Computed values

Task: estimate the r²SCAN result for BaMnOsO6 (space group P312) (-1.5% biaxial strain in the (0001) plane).
Answer: lattice strain perpendicular to the (0001) planes 1.566 %

Task: estimate the MACE-MPA-0 (machine-learned potential) result for Nb2Se3 (space group P2_1/m) (+2.4% biaxial strain in the (100) plane).
Answer: average volume per atom 22 Å^3/atom
In experiments on unstrained Nb2Se3 (P21/m), the volume is 20.02 Å³/atom (diffraction).

Task: estimate the HSE06 result for GdAgOS (space group P4/nmm).
Answer: E_form -2.0 eV atom⁻¹

Q: What does LDA give for L12 Pt3In (space group Pm-3m) (+1.6% uniaxial strain along [110])?
A: The D(E) averaged from about 0.2 eV below to about 0.2 eV above E_F is 0.735 states/eV per atom, the average v_F is 4.013 10⁵ m/s, the ΔE vs. the undeformed cell is 2.665 meV/atom and the stress along the uniaxial loading direction (positive for tension) is 3.025 GPa.

Task: estimate the SevenNet-0 (machine-learned potential) result for Ca4V3O10 (space group I4/mmm).
Answer: VRH shear modulus G 58.26 GPa, Hill Young's modulus E_H 153.2 GPa, elastic modulus C11 197.9 GPa, elastic modulus C12 77.21 GPa, elastic modulus C13 114.1 GPa and elastic modulus C33 265.4 GPa

Q: What does rev-vdW-DF2 give for carbon diselenide (space group P6_3/mmc)?
A: The average volume per atom is 16 Å^3/atom.

Q: What does r²SCAN give for Be2ZnS2Se (space group Cmc2_1)?
A: The electron effective mass is 0.42 m0.

Task: estimate the PBEsol result for FeCo4Cu3 (space group Pmmm) (+3% biaxial strain in the (100) plane, other dimensions held).
Answer: average distance from each atom to its closest neighbor 2.496 Å, shortest Fe nearest-neighbour distance 2.506 Å and maximum first-shell Fe–neighbour separation r_max 2.556 Å

Task: estimate the LAK result for Ni3Pt5Si4 (space group I-42m) (I-42m order with 75% unlike pairs).
Answer: calculated band-gap energy 0.0 eV

Q: What does MACE-MPA-0+D3(BJ) (machine-learned potential) give for silver phosphate (space group P-43n) (+0.75% biaxial strain in the (001) plane)?
A: The ΔE vs. the undeformed cell is 0.412 meV/atom and the ⟨σ_∥⟩ (tension positive) is 0.633 GPa.

Q: What does PBEsol+SOC give for BaAu3Ni2 (space group P6/mmm)?
A: The D(E) averaged from about 0.2 eV below to about 0.2 eV above E_F is 0.630 states/eV per atom.

Task: estimate the PBEsol result for Mn2Co3Ga (space group P-3m1).
Answer: unit cell dimension a 3.975 Å, unit cell dimension c 9.760 Å, volumetric mass density 8.864 g cm⁻³ and average distance from each atom to its closest neighbor 2.419 Å

Task: estimate the WC result for Co2AlSi2 (space group P-3m1) (-3% biaxial strain in the (0001) plane, other dimensions held).
Answer: D(E) averaged from about 0.2 eV below to about 0.2 eV above E_F 0.260 states/eV per atom

Q: What does rSCAN give for Cd3In (space group Pm-3m)?
A: The D(E) averaged from about 0.2 eV below to about 0.2 eV above E_F is 0.329 states/eV per atom and the average v_F is 14.73 10⁵ m/s.

Task: estimate the r²SCAN result for Lu3MnFeSb3O14 (space group R-3m) (remark: not the ground state).
Answer: magnetic moment 0.4 μ_B/atom

Q: What does MS0 give for Na2BrI (space group R-3m)?
A: The calculated min. direct gap is 4.203 eV.

Task: estimate the LDA result for WTa3Se8 (space group P-6m2).
Answer: D(E) averaged from about 0.4 eV below to about 0.4 eV above E_F 0.527 states/eV per atom

Task: estimate the PET-OMat-S (machine-learned potential) result for CoAuCu2In8 (space group I4/mmm).
Answer: E_form -0.1 eV atom⁻¹

Q: What does HSE06 give for Cu4Cd2SnSiS2Se6 (space group Cm) (+1% uniaxial strain along [001])?
A: The average volume per atom is 23 Å^3/atom.

Q: What does PBEsol give for BaPbTi2O6 (space group Cm) (remark: doubtful: it relaxed to a cell whose proportions differ from the given one's by over 8%)?
A: The average volume per atom is 13 Å^3/atom.

Task: estimate the HSE06+D3 result for C22H12S4 (space group P-1) (at 4 GPa).
Answer: electron effective mass 2.54 m0

Q: What does mBJ give for ordered Ga0.875Al0.125N (space group Cm) (at 4 GPa)?
A: The calculated min. direct gap is 3.419 eV.

Q: What does PET-OMat-S (machine-learned potential) give for TiCoIrCu (space group P4_222)?
A: The average volume per atom is 13 Å^3/atom.

Q: What does HSE12 give for Y3NbO7 (space group Pnma)?
A: The calculated min. direct gap is 5.009 eV.

Task: estimate the PBEsol result for thallium hexachlorostannate (space group Fm-3m) (-0.75% biaxial strain in the (001) plane) (remark: without LO-TO splitting).
Answer: ω_max(Γ) 307 1/cm

Task: estimate the r²SCAN result for MoAgCl6 (space group R-3).
Answer: E_form -0.9 eV atom⁻¹

Task: estimate the r²SCAN result for LaCoGe (space group P4/nmm) (spins alternating (100) planes) (remark: doubtful).
Answer: average volume per atom 21 Å^3/atom
As measured, LaCoGe (P4/nmm) has a volume of 20.60 Å³/atom (diffraction).

Q: What does r²SCAN give for Ag3NO3Se (space group R3c) (+1.5% uniaxial strain along [1-100], other dimensions held)?
A: The ΔE vs. the undeformed cell is 0.538 meV/atom and the stress along the uniaxial loading direction (positive for tension) is 1.108 GPa.

Q: What does mBJ give for MgLa2GeO6 (space group R-3) (-1% biaxial strain in the (0001) plane) (remark: doubtful)?
A: The directionally averaged hole effective mass (harmonic mean) is 2.005 m0.

Q: What does r²SCAN+D3(BJ) give for C4H6N2Se3 (space group P2_1/c) (remark: doubtful: two programs disagree under rVV10)?
A: The electron effective mass is 2.29 m0.

Q: What does PBEsol+DMFT give for MnRu2Co3 (space group C2/m)?
A: The maximum dynamically screened moment of a d shell in the paramagnetic state is 1.193 Bohr magnetons, the largest unscreened (instantaneous) d-shell local moment is 2.386 Bohr magnetons and the m*/m_band is 1.772.

Task: estimate the SevenNet-l3i5 (machine-learned potential) result for wurtzite-stannite CZTS.
Answer: average volume per atom 20 Å^3/atom
As measured, Cu2ZnSnS4 (I-4) has a volume of 20.02 Å³/atom (293 K, diffraction).